Simulation summary

Compound	Symmetry	Method	ΔH<sub>f</sub> [eV/atom]	lab value
thallium gallium telluride	#140	r2SCAN+rVV10	-0.44	-
rock-salt YBi	Fm-3m	r2SCAN+D4	-1.13	formation enthalpy = -44 kcal/mol (NaCl type)
F1 Li3 Se1	#221	r2SCAN meta-GGA	-2.06	-
Ga4 Li1 Sc3	#139	r2SCAN meta-GGA	-0.56	-
Co1 Si2 Zr2	#12	r2SCAN meta-GGA	-0.90	-
Li1 Mo2 O4	#74	r2SCAN+U+rVV10	-2.02	-
C40 molybdenum disilicide	-	r2SCAN meta-GGA	-0.44	MoSi2 (I4/mmm): formation enthalpy = -132 kJ/mol (298 K, Knudsen effusion)
Magnéli phase V<sub>5</sub>O<sub>9</sub>	#2	PBE0	-2.69	formation enthalpy = -3380.4 kJ/mol (298 K)
As2 S4 Sr1	#1	r2SCAN meta-GGA	-0.79	-
AuCu3-type YTl3	Pm-3m	r2SCAN meta-GGA	-0.30	-
Co3 Os1	#187	r2SCAN meta-GGA	0.17	-
Co1 Cu2 O4	#227	r2SCAN+U+rVV10	-0.82	-
O8 Sn1 Ti3	#3	r2SCAN+U	-2.95	-
Ca1 I4 Na2	#65	r2SCAN+rVV10	-1.63	-
niobium monosulfide	#187	r2SCAN meta-GGA	-1.07	-
Ag1 Al1 Mg2 Se4	#31	r2SCAN+rVV10	-1.08	-
H6 Ni2 Ti1 Zr1	#38	r2SCAN meta-GGA	-0.41	-
Mg4VO5	R-3m	r2SCAN+U	-2.87	-
BaSiF6	R-3	r2SCAN meta-GGA	-3.84	BaSiF6 (R-3m): formation enthalpy = -2894 kJ/mol (298 K)
Ba1 Hg1 S2	#26	r2SCAN meta-GGA	-1.39	-
KC<sub>3</sub>O<sub>5</sub>N<sub>4</sub>H	#2	r2SCAN meta-GGA	-0.28	-
Mg1 O5 Zr2	#15	r2SCAN meta-GGA	-3.46	-
Ba3 Ir1 O5	#71	r2SCAN meta-GGA	-2.27	-
Ti6GeN	R-3m	r2SCAN meta-GGA	-0.71	-